Cs<sub>3</sub>Cl<sub>2</sub>Br (Immm) (-3.6% uniaxial deformation along [100]) was studied in PET-MAD-S 1.6 (machine-learned potential), where its V/N equals 44.1 Å³ per atom.

Within PET-OMAD-S (machine-learned potential), rhombohedral BaTiO3 (R3m) (-1.5% biaxial strain in the (0001) plane) is found to have a V/N of 12.5 Å³ per atom. Experiment gives unstrained BaTiO3 (R3m) a volume of 12.84 Å³/atom (diffraction).

Within SevenNet-0+D3(BJ) (machine-learned potential), CsPbBr2Cl (P4/mmm) (-0.8% biaxial strain in the (100) plane) is found to have a V/N of 39.5 Å³ per atom.

Within PBE+D3(BJ), Sn<sub>5</sub>CdO<sub>6</sub> (Pmm2) ((001) plane strained biaxially by +0.5%) is found to have a V/N of 17.2 Å³ per atom.